[r²SCAN] Sr2Mg(BO3)2 in C2/m: volume = 11 Å³ per atom [observed: volume = 11.35 Å³/atom (113 K, diffraction)]
[rev-vdW-DF2] ScSbSe3 in R3m: volume = 25 Å³ per atom
[r2SCANh] Ga15Mo8AsO48 in Fmm2: volume = 10 Å³ per atom
[r2SCAN+rVV10] AgC3ON3 in Pbca: volume = 14 Å³ per atom [observed: volume = 14.85 Å³/atom (296 K, diffraction)]
[r²SCAN] beta-NbPd3 in Pmmn: volume = 15 Å³ per atom [observed: volume = 15.06 Å³/atom (diffraction)]
[r²SCAN] BaPb(BO3)2 in R-3: volume = 14 Å³ per atom
[B3LYP] Pb7BiZr8O24 in P1: volume = 15 Å³ per atom
[r2SCAN+rVV10] ordered Sn0.4Ge0.6Te in R3m: volume = 29 Å³ per atom
[r²SCAN] PbCu2HgTeS3 in Cm: volume = 24 Å³ per atom
[r²SCAN] GaAlSe3 in Cc: volume = 25 Å³ per atom
[r²SCAN] Ga3O3N in Ima2: volume = 10 Å³ per atom
[GGA-PBEsol] Hf5N2 in C2/c: volume = 16 Å³ per atom
[r²SCAN] ordered Cd0.2Zn0.8S in P3m1: volume = 21 Å³ per atom
[r²SCAN] Ti3RhC2 in P63/mmc: volume = 12 Å³ per atom
[r²SCAN] BaPd2Zn2 in Fddd: volume = 22 Å³ per atom
[r2SCAN+rVV10] MgNi2Sb in Fm-3m: volume = 14 Å³ per atom [observed: volume = 13.84 Å³/atom (diffraction)]